Calculated properties

1. CaZrP2 (R-3m): DFT (r2SCAN) volume 21 Å³/atom
2. Cu1 Ga1 Mn1 (P63/mmc, no. 194), (11-20) in-plane biaxial strain of +1.6%: DFT (r2SCAN) volume 14 Å³/atom
3. ordered Mg0.2Cd0.2Hg0.6S (R3m, no. 160): DFT (PBEsol) volume 25 Å³/atom
4. Zr2Sb2S (I4/mmm): DFT (PBEsol) volume 36 Å³/atom
5. HfZrSnS6 (R3), at 1 GPa: HSE06+D3(BJ) volume 21 Å³/atom
6. Al1 Cr5 (P4/mmm, no. 123): PET-OMat-S (machine-learned potential) volume 12 Å³/atom
7. Mo2Ru3Ni (P-6m2): HSEsol volume 14 Å³/atom
8. TaO (R-3m): LDA+SOC volume 11 Å³/atom [expt.: TaO (Fm-3m): volume 10.81 Å³/atom (diffraction)]